At the PET-MAD-S 1.6 (machine-learned potential) level, Si3C2Ge in Cmc21 shows a volume of 13.1 Å³/atom.
According to SevenNet-0+D3(BJ) (machine-learned potential), SrAl2TiO6 in R32, #155 (pressure: 5 GPa) has a volume of 9.9 Å³/atom.
According to PET-OMat-S (machine-learned potential), Pb2CuHgO4 in P4/mmm, #123 has a volume of 17.2 Å³/atom.
At the DFT-LDA level, rocksalt SnP in Fm-3m, #225 shows a volume of 20.9 Å³/atom.
According to GGA-PBEsol, CuCrO2 in C2/m, #12 (+1.6% [001] uniaxial strain) has a volume of 10.5 Å³/atom. Experiment gives unstrained CuCrO2 (R-3m) a volume of 10.91 Å³/atom (diffraction).
At the GFN1-xTB (tight binding) level, PbGe7 in P3m1 (+3.6% uniaxial strain along [1-100]) shows a volume of 26.5 Å³/atom.
At the SevenNet-l3i5 (machine-learned potential) level, Pb3HfZr2O9 in P3m1 (+3% biaxial strain in the (0001) plane) shows a volume of 15.6 Å³/atom.
At the rigid-ion Morse (force field) level, ilmenite-type MnSnO3 in R-3 (+3% biaxial strain in the (0001) plane) shows a volume of 12.6 Å³/atom. Experiment gives unstrained MnSnO3 (R-3) a volume of 12.02 Å³/atom (diffraction).
According to Stillinger-Weber (force field), 4H-ZnS in P6_3mc, #186 (relaxed from P63mc polymorph 2) has a volume of 19.7 Å³/atom. Measurements on it find a volume of 19.81 Å³/atom (4-layer polytype, diffraction).
At the GGA-PBE level, MnFe2Co2 in Fmmm, #69 (ε_biax = -1% in the (001) plane) shows a volume of 11.1 Å³/atom.
At the PET-OMAD-S+D3(BJ) (machine-learned potential) level, HfSSe in P3m1, #156 shows a volume of 21.4 Å³/atom.
At the MACE-MPA-0 (machine-learned potential) level, Na2PtH4 in I4/mmm, #139 shows a volume of 13.5 Å³/atom. In experiments on it, the volume is 13.49 Å³/atom (diffraction).
According to PET-OMAD-S (machine-learned potential), PbFCl-type ZrOS has a volume of 13.4 Å³/atom. As measured, ZrOS (P213) has a volume of 15.40 Å³/atom (diffraction).
At the MACE-MPA-0 (machine-learned potential) level, FeZnO2 in C2/m, #12 (remark: not the ground state; doubtful: it relaxed to a cell whose proportions differ from the given one's by over 8%) shows a volume of 10.5 Å³/atom.
According to GGA-PBE, CdHg4Te5 in I-4m2, #119 has a volume of 36.9 Å³/atom.
At the SevenNet-0 (machine-learned potential) level, Sr6CN2Te in P4/mmm, #123 shows a volume of 26.5 Å³/atom.
According to PBE+D3(BJ), W2SeTe3 in P3m1 (at 3 GPa) has a volume of 22.0 Å³/atom.
At the MACE-MPA-0 (machine-learned potential) level, MoAg in Cmmm, #65 (ε_biax = +1% in the (100) plane) shows a volume of 16.6 Å³/atom.
According to SevenNet-0 (machine-learned potential), CuPt-ordered GaAlAs2 has a volume of 23.6 Å³/atom.
At the SCAN level, CsKH6GeO6 in R3, #146 shows a volume of 11.1 Å³/atom.
According to GGA-PBEsol, Ni4GeSi3 in P2_1, #4 has a volume of 12.1 Å³/atom.
According to r²SCAN, ScGaO3 in Pnma, #62 has a volume of 10.1 Å³/atom.
At the GGA-PBEsol level, Al2AsSb in Cm shows a volume of 26.0 Å³/atom.
At the optB86b-vdW level, AgBSi in P63/mmc shows a volume of 14.1 Å³/atom.
According to GGA-PBEsol, Ru3Ir2Co in C2/m, #12 (ε_biax = +0.5% in the (100) plane) has a volume of 13.2 Å³/atom.
According to PET-MAD-S 1.6 (machine-learned potential), Ga2AlSb3 in P3m1 has a volume of 29.1 Å³/atom.
According to GGA-PBEsol, Pt2Ag2AlAs in P4mm, #99 (ε_biax = +0.5% in the (100) plane) has a volume of 16.9 Å³/atom.
At the GGA-PBEsol level, Ta4CN in P-3 shows a volume of 13.3 Å³/atom.
According to DFT-LDA, SnZnO2 in P4mm, #99 (pressure: 1.5 GPa) has a volume of 15.0 Å³/atom.
At the rigid-ion Morse (force field) level, Ge3SiO8 in Immm shows a volume of 9.1 Å³/atom.
According to GGA-PBE, In2AlAs2Sb in P3m1, #156 (ε_biax = -2.4% in the (0001) plane) has a volume of 28.8 Å³/atom.
At the GGA-PBEsol level, SnSi3C4 in P-43m, #215 (-1.2% [111] uniaxial strain) shows a volume of 11.5 Å³/atom.